When Na4GaCl5 (C2/m) ((001) biaxial strain, ε = +1%) is calculated with r2SCAN, the CBM effective mass is 1.49 m0.

We ran HSE06 on Cu2Ga4S6IBr (P1) (under an applied pressure of 4.5 GPa) and found that its length of lattice vector a is 6.404 angstrom, its b lattice parameter is 7.292 angstrom, its unit-cell edge length c is 7.502 angstrom, its ρ is 4.617 g/cc, its average nearest-neighbor distance ⟨d_NN⟩ is 2.274 angstrom and its minimum distance from Ga to its nearest neighbors is 2.239 angstrom.

We ran r2SCAN on AuCuIn2Bi4 (P3m1) and found that its atomic volume is 27.5 Å^3/atom.

When SrCuBr4 (I4/mcm) is calculated with LDA (remark: doubtful: it includes the strain energy of another functional's geometry), the E_f is -1.50 eV/atom.

When Ca2MgAuN (P4/mmm) is calculated with SOGGA, the bulk elastic modulus is 67 GPa.

We ran PBEsol on TaZrCoSi2 (C2/m) and found that its E_f is -0.84 eV/atom.

We ran PET-OMAD-S (machine-learned potential) on Pb3Si3N8 (P-6) and found that its bulk elastic modulus is 113 GPa.

When C3H3BrO2 (Cmc21) (at 3 GPa) is calculated with r²SCAN+rVV10, the CBM effective mass is 2.71 m0.

We ran LDA+U on Ba2Ag2ZnO2Se2 (I4/mmm) and found that its atomic volume is 18.4 Å^3/atom.

We ran optB86b-vdW+U on UO2Br (Cmcm) and found that its atomic volume is 21.3 Å^3/atom. Experiment gives it a volume of 20.63 Å³/atom (diffraction).

We ran PBEsol on Zr2Ti2Fe2As3 (P1) and found that its density of states within about 0.4 eV of the Fermi energy is 0.668 states/eV per atom and its energy per atom referenced to the Amm2 atomic arrangement is 25.96 meV per atom.

When Ni2ZnSn4 (R-3m) is calculated with PBEsol, the atomic volume is 19.1 Å^3/atom.

When In2Al4PSb5 (Cm) is calculated with PBEsol, the CBM effective mass is 0.06 m0.

We ran r²SCANh on Ga3AlPAs3 (Pmm2) (uniaxial [100] strain of -1.5%) and found that its computed E_g is 1.84 eV.

We ran PBEsol on AgCu2Al (Pm) (+2.4% uniaxial strain along [010]) and found that its atomic volume is 13.7 Å^3/atom.

We ran r2SCAN on Ag2AlGaGeO6 (C2) and found that its atomic volume is 12.3 Å^3/atom.

We ran PET-MAD-S 1.6 (machine-learned potential) on Ta5Bi (Cmmm) and found that its lowest optical phonon frequency at Γ (imaginary shown as negative) is 52.97 cm⁻¹.

When Fe2N (P-3m1) is calculated with PBEsol, the atomic volume is 9.2 Å^3/atom. Experiment gives Fe2N (P-31m) a volume of 9.75 Å³/atom (diffraction).

We ran r²SCAN+D3(BJ) on C12H12P2S2 (P-1) (under an applied pressure of 3 GPa) and found that its computed E_g is 1.64 eV.

When Ruddlesden–Popper Sr3Ti2O7 ((110) biaxial strain, ε = -1.5%) is calculated with PBEsol, the hole effective mass (harmonic mean over directions) is 1.351 m0, the elastic strain energy is 6.065 meV per atom and the half-trace of the in-plane stress tensor (compression negative) is -4.947 GPa.

When Ca4Hf3TiO11 (Pm) (on the lattice of Sr4Hf3TiO11) is calculated with r²SCAN+rVV10 (remark: doubtful: the gap is so narrow that the bands may be crossed or inverted), the computed E_g is 0.10 eV.

We ran LDA on monoclinic barium bismuthate (C2/m) (remark: doubtful: it includes the strain energy of another functional's geometry) and found that its E_f is -2.14 eV/atom.

We ran SevenNet-l3i5 (machine-learned potential) on Ni3Au6Sn2Bi (P3m1) and found that its elastic stiffness constant C11 is 116.3 GPa, its elastic stiffness constant C12 is 113.8 GPa, its elastic stiffness constant C13 is 73.51 GPa, its elastic stiffness constant C33 is 75.04 GPa and its elastic stiffness constant C44 is 5.64 GPa.

We ran PBEsol on WV3O8 (Cmmm) ((001) biaxial strain, ε = -2%) and found that its atomic volume is 9.9 Å^3/atom.